[r²SCAN] AgCu2O4 (C2/m, monoclinic): compression modulus = 91 GPa
[PBEsol] Y17Zr20N40 (R-3m, rhombohedral): formation energy from the elements = -1.81 eV per atom
[r²SCAN] HfVGe (I4/mmm, tetragonal): max. atomic moment = 1.12 Bohr magnetons, saturation magnetisation μ_0M_s = 0.00 T, unsigned degree of spin polarisation at E_F = 0.00 %, ferromagnetic stabilization energy relative to the lowest competing magnetic order = -32 meV per magnetic atom
[r2SCAN+rVV10] Th5Ag2Sb(114) surface (I4/mcm, tetragonal): surface energy σ = 1.34 J/m²
[r²SCAN] Hf3NiPdPtAlSnSb (Cm, monoclinic): magnetization M = 0.00 μB per atom
[r2SCAN+rVV10] Os3AsP5 (Pmn2_1, orthorhombic): crystal density = 9.81 g/cm3, signed distance to the hull of all other phases (positive above) = 12 meV atom⁻¹, E_coh per atom = 5.72 eV per atom
[r²SCAN] MgAs2O6 (P4_2/mnm, tetragonal): compression modulus = 208 GPa
[HSE06] PbO (Cmcm): computed E_g (direct) = 2.79 eV, computed fundamental gap including spin–orbit effects = 2.73 eV [observed: PbO (P4/nmm): smallest direct gap = 2.84 eV (300 K, optical absorption); PbO (phase not stated): band gap = 2.0 eV]
[r2SCAN+rVV10] HfMo3Cl10 (C2/m, monoclinic): formation energy from the elements = -1.53 eV per atom
[r²SCAN] AgAu2Sc2InO6 (C2/m, monoclinic): formation energy from the elements = -2.03 eV per atom
[HSE06] LiMg14GaS16 (I4/mmm): formation energy from the elements = -1.51 eV per atom
[HSE06] CdZnO2 (R-3m, rhombohedral): volume = 11.3 Å³ per atom
[r²SCAN] Rh2Pd2HgGa3 (P4/mmm): magnetization M = 0.00 μB per atom
[r²SCAN] Mo2TcGe3Si3 (P212121): formation energy from the elements = -0.30 eV per atom
[r²SCAN] BeGaSiN3 (Cc, monoclinic): stabilisation energy of the self-trapped hole relative to the delocalised hole = 0.22 eV, self-trapped hole (STH) level above E_v = 1.51 eV
[r2SCAN+U] La2CoFeO6 (R-3): formation energy from the elements = -2.71 eV per atom
[r2SCAN+rVV10, against HSE06's band edges] AgW2S4I (P2/c, monoclinic), H at an interstitial site: donor level below the CBM = 1.18 eV, acceptor charge transition level referenced to the VBM = 0.60 eV, distance of the deepest charge transition level from the closer band edge = 0.60 eV, H⁺ interstitial formation energy at the valence band edge = 1.33 eV
[r²SCAN] Li2SrSiO4 (lithium strontium orthosilicate) (Ama2, orthorhombic): magnetization M = 0.00 μB per atom
[r²SCAN] Rb2BiNbO6 (Amm2, orthorhombic): formation energy from the elements = -1.94 eV per atom
[r2SCAN+rVV10] Na2BiScTe4 (P2/m): compression modulus = 35 GPa
[HSE06] Cs2(N3)I (P4/mbm, tetragonal): computed E_g (direct) = 5.36 eV
[r²SCAN] hexagonal tricobalt nitride: formation energy from the elements = 0.17 eV per atom
[RPBE] KNi9Ge4 (I4/mcm): RPBE-calculated hydrogen adsorption energy ΔE_H* = -0.76 eV
[HSE06] HgZnSeS (R3m): computed E_g (direct) = 1.23 eV
[r²SCAN] ullmannite-type BiIrSe(100) surface: ΔE_ads(CO) at the r²SCAN level = -2.33 eV, ΔE_ads(NH3) at the r²SCAN level = -1.31 eV, r²SCAN relative adsorption energy ΔΔE_ads(CO − NH3) = -1.02 eV
[HSE06] AcInO3 (Pnma), neutral O vacancy, O-rich: E_form = 4.78 eV
[r²SCAN] ZnIn30MoO32 (P4mm, tetragonal): formation energy from the elements = -1.50 eV per atom
[r²SCAN] GaV2O4 (I4_1/amd, tetragonal): max. atomic moment = 1.78 Bohr magnetons, saturation magnetisation μ_0M_s = 0.00 T, unsigned degree of spin polarisation at E_F = 0.00 %, ferromagnetic stabilization energy relative to the lowest competing magnetic order = -186 meV per magnetic atom
[r2SCAN+rVV10] LaNi3 (R-3m, rhombohedral): volume = 14.8 Å³ per atom [observed: volume = 15.56 Å³/atom (diffraction)]
[r²SCAN] LiSn4Se8 (C2/m, monoclinic): elastic shear modulus = 13 GPa, Young modulus = 33 GPa
[r²SCAN] Ti5PtZn2 (P-4m2): crystal density = 7.54 g/cm3, signed distance to the hull of all other phases (positive above) = 114 meV atom⁻¹, E_coh per atom = 4.37 eV per atom, N(E_F) = 0.75 per eV per atom
[r2SCAN+rVV10] In4Nb3O6 (P-6m2, hexagonal): magnetization M = 0.00 μB per atom